Calculated properties

## ZnMoO4 (P2/c), +3% uniaxial strain along [001]
DFT (PBEsol) results
remark: without LO-TO splitting
highest phonon wavenumber at q = 0 (without LO–TO splitting): 857 cm^-1
experiment: unstrained ZnMoO4 (P2/c): highest zone-centre phonon = 878 cm⁻¹ (powder, FT-Raman)

## V2YLaO8 (I-4), (100) in-plane biaxial strain of -1%
HISS results
computed VBM–CBM gap: 5.1 eV

## AuRb3Br2 (Immm)
SG4 results
lowest zone-center optical phonon frequency (negative if imaginary): 34.43 cm^-1

## Zn2BeMgSe4 (R3m)
DFT (r2SCAN) results
hole effective mass (harmonic mean over directions): 0.411 m_0

## AlCdAuS3 (Cm)
DFT (r2SCAN) results
remark: without LO-TO splitting
highest phonon wavenumber at q = 0 (without LO–TO splitting): 476 cm^-1

## WTiGeSi3 (P4mm)
DFT (PBEsol) results
ΔH_f: -0.4 eV/atom

## Re3S5Se (P3m1)
rVV10 results
computed VBM–CBM gap: 0.0 eV

## ordered In0.4Ga0.6As0.4Sb0.6 (Imm2)
DFT (r2SCAN) results
ΔH_f: -0.3 eV/atom